Calculated properties

crystal & symmetry & case & expt. & functional & calculated electronic band gap [eV] \\
\hline
Zr2HgI2Br2 & C2/m & - & - & HISS & 1.11 \\
Hg3 S2 Se1 & No. 157 & fixed Cd$_3$S$_2$Se cell & - & r2SCAN & 0.00 \\
KInO2 & R-3m & - & - & SCAN+rVV10 & 2.78 \\
Ge1 Pt3 Si2 Ti2 Zr1 & No. 8 & - & - & GLLB-SC & 1.66 \\
Bi1 Mn1 Ru2 & No. 225 & - & - & optB86b-vdW+SOC & 0.00 \\
In4GaP3Sb2 & R3m & - & - & HISS & 0.00 \\
Ca1 F6 Sn1 & No. 149 & at a pressure of 4 GPa & - & DD-RSH-CAM & 12.63 \\
germanium telluride (GeTe) & No. 63 & - & GeTe (distorted rock salt, R3m): band gap = 0.6 eV & HSE06 & 0.00 \\
H4 Li1 Na3 Se4 & No. 1 & - & - & DD-PBE0 & 5.02 \\
Mo1 N3 Ta2 & No. 155 & - & - & vdW-DF3-opt1 & 0.00 \\
Au3 Ga1 Sb2 & No. 139 & fixed Au$_3$InSb$_2$ cell & - & HSE06 & 0.00 \\
hexagonal GST-147 & - & +0.75% axial strain in the [11$\bar{2}$0] direction & GeSb4Te7 (amorphous): optical gap = 0.5 eV (film, optical transmission) & HSE06 & 0.52 \\
Mg2 Pb1 Se1 Te3 Zn1 & No. 38 & fixed HgMg$_2$ZnSeTe$_3$ cell & - & HSE06 & 0.00 \\
Ti4TaRh3 & P4/mmm & on the lattice of Ti4TaCu3 & - & r2SCAN & 0.00 \\
Be1 Ge1 N2 & No. 122 & -0.8% biaxial strain parallel to (100) & unstrained Be1 Ge1 N2 (Pmc21): band gap = 4.9 eV (powder, diffuse reflectance) & HSE06 & 4.41 \\
Cd1 In1 Li1 Se3 & No. 8 & +2.4% biaxial strain parallel to (001) & - & r2SCAN+D4 & 1.50 \\
barium zincate (BaZnO$_2$) & No. 166 & - & - & HSE06 & 3.86 \\
Mg2SiO4 & Fd-3m & - & Mg2SiO4 (forsterite, Pnma): optical gap = 7.5 eV (single crystal, onset of absorption, possibly excitonic, band gap may be higher, optical transmission) & HSE06 & 6.98 \\
Fe2 Ga3 & No. 164 & - & - & HSE06 & 0.00 \\
Ag3 Bi1 S4 & No. 12 & - & - & PBEsol & 0.00 \\
Ag1 O4 Rb2 V1 & No. 121 & at a pressure of 2.5 GPa & - & HSE06 & 3.89 \\
rhodium (Rh) & No. 194 & biaxially strained by +2% in the (0001) plane, cell otherwise fixed & unstrained Rh (Fm-3m): band gap = 0 eV (a metal, no gap) & HSE03 & 0.00 \\
zinc-blende MgSe & F-43m & +0.75% biaxial strain in the (111) plane & unstrained MgSe (zinc blende, F-43m): band gap = 4.05 eV (300 K) & PBEsol+D3(BJ) & 2.57 \\
Ag2 Al1 In1 O4 & No. 164 & fixed ScAg$_2$InO$_4$ cell & - & rMS-RPBEl & 0.62 \\
Au1 Sn2 & No. 58 & +4.5% biaxial strain parallel to (010) & unstrained Au1 Sn2 (Pbca): band gap = 0 eV (a metal, no gap) & LDA (VWN) & 0.00 \\
Al1 Ga1 N2 & No. 166 & at a pressure of 4 GPa & - & LDA & 2.34 \\
Ca2 Cd1 O6 W1 & No. 146 & - & - & SCAN+rVV10 & 3.55 \\
Ba1 O4 Sr3 & No. 221 & - & - & DSH & 5.52 \\
As2 Ca1 Cu2 La1 & No. 164 & - & - & HSE06 & 0.00 \\
Ag1 Al5 Cu4 & No. 123 & - & - & HSE06 & 0.00 \\
Mg1 Se2 Te2 Zn3 & No. 156 & -2.4% biaxial strain parallel to (0001) & - & PBEsol0 & 2.16 \\
Cu1 La1 Sn1 & No. 186 & - & - & PBEsol & 0.00 \\